Simulation summary

Q: What does EV93 give for Y2O2Te (space group I4/mmm, tetragonal) (ε_[100] = -0.8%, uniaxial)?
A: The calculated smallest direct gap is 2.437 eV.

Q: What does hybrid DFT (HSE06) give for AgTlGeF6 (space group P312, trigonal)?
A: The calculated smallest direct gap is 5.177 eV.

Q: What does hybrid DFT (HSE06) give for RbK4AuSb2 (space group R-3m, rhombohedral)?
A: The calculated smallest direct gap is 1.678 eV.

Q: What does hybrid DFT (HSE06) give for MgZn4Se3Te2 (space group R3m, rhombohedral) (under biaxial strain of -1% in the (0001) plane)?
A: The calculated smallest direct gap is 1.531 eV, the energy relative to the unstrained cell is 1.706 meV/atom and the mean in-plane stress, positive in tension is -1.058 GPa.

Task: estimate the DFT-LDA result for CsZnSb (space group P63/mmc, hexagonal).
Answer: calculated smallest direct gap 0.295 eV

Q: What does PBEsol+D3(BJ) give for Mg2AsP7 (space group P1, triclinic) (under biaxial strain of -1% in the (001) plane)?
A: The calculated smallest direct gap is 0.522 eV.

Task: estimate the LAK result for SnSTe (space group F-43m, cubic).
Answer: calculated smallest direct gap 0.328 eV

Q: What does DFT (r2SCAN) give for GaSb (shear strain of +2.25% between the [110] and [001] directions)?
A: The calculated smallest direct gap is 0.306 eV.
When unstrained GaSb (zinc blende, F-43m) is measured, the band gap is 0.81 eV (0 K, temperature-dependent photoluminescence).

Task: estimate the CAM-B3LYP result for Hg2Cd2SeTe3 (space group Fmm2, orthorhombic).
Answer: calculated smallest direct gap 2.876 eV

Task: estimate the hybrid DFT (HSE06) result for rhombohedral KNbO3.
Answer: calculated smallest direct gap 4.865 eV

Task: estimate the evGW@r2SCAN result for CsSnH (space group Ama2) (+0.75% shear strain between [010] and [100]).
Answer: calculated smallest direct gap 1.812 eV

Task: estimate the DD-r2SCANH result for Cs3RbI4 (space group Cmmm, orthorhombic).
Answer: calculated smallest direct gap 6.505 eV

Q: What does hybrid DFT (HSE06) give for AlN (space group R3m, rhombohedral) (under 2.5 GPa pressure)?
A: The calculated smallest direct gap is 5.707 eV.
Measurements on AlN (F-43m) find a smallest direct gap of 5.93 eV (film, spectroscopic ellipsometry).

Task: estimate the DFT (r2SCAN) result for Ta2O5 (space group Cmmm, orthorhombic) (under biaxial strain of +2.4% in the (100) plane).
Answer: calculated smallest direct gap 3.169 eV
Experiment gives unstrained Ta2O5 (Amm2) a band gap of 4.0 eV (powder, diffuse reflectance).

Task: estimate the hybrid DFT (HSE06) result for BaCN2 (space group R-3m, rhombohedral) (under biaxial strain of -1% in the (0001) plane).
Answer: calculated smallest direct gap 5.021 eV, energy relative to the unstrained cell 1.103 meV/atom and mean in-plane stress, positive in tension -0.748 GPa

Q: What does HSE06+D3 give for BiSCl (space group P3m1, trigonal) (in the unit cell of BiSBr)?
A: The calculated smallest direct gap is 2.569 eV.
In the lab, unstrained BiSCl (SbSI type, Pnma) shows a band gap of 1.89 eV.

Q: What does HSEsol give for ZrFeRhGa (space group F-43m, cubic) (under biaxial strain of -0.75% in the (001) plane) (remark: doubtful)?
A: The calculated smallest direct gap is 0.745 eV.

Q: What does RS-DDH+SOC give for MgGeN2 (space group R-3m, rhombohedral)?
A: The calculated smallest direct gap is 2.114 eV.
Experiment gives MgGeN2 (Pna21) a band gap of 4.28 eV (film, optical transmittance).

Q: What does DFT (r2SCAN) give for BeCdPb2P4 (space group I-4, tetragonal) (remark: doubtful: the gap is so narrow that the bands may be crossed or inverted)?
A: The calculated smallest direct gap is 0.116 eV.

Q: What does RS-DDH give for Zn2AsBr (space group I-42d, tetragonal)?
A: The calculated smallest direct gap is 2.348 eV.

Q: What does hybrid DFT (HSE06) give for Sn3GeO8 (space group Pmmm)?
A: The calculated smallest direct gap is 2.718 eV.

Task: estimate the vdW-DF-cx result for Ba4GeS5 (space group I4).
Answer: calculated smallest direct gap 2.162 eV

Task: estimate the r2SCANh result for delafossite AgAlO2 (space group R-3m, rhombohedral) (shear strain of +1.5% between the [0001] and [11-20] directions).
Answer: calculated smallest direct gap 4.096 eV

Task: estimate the GW (G₀W₀@PBEsol) result for ScInSb2S6 (space group R3m, rhombohedral) (under biaxial strain of -3% in the (0001) plane).
Answer: calculated smallest direct gap 1.261 eV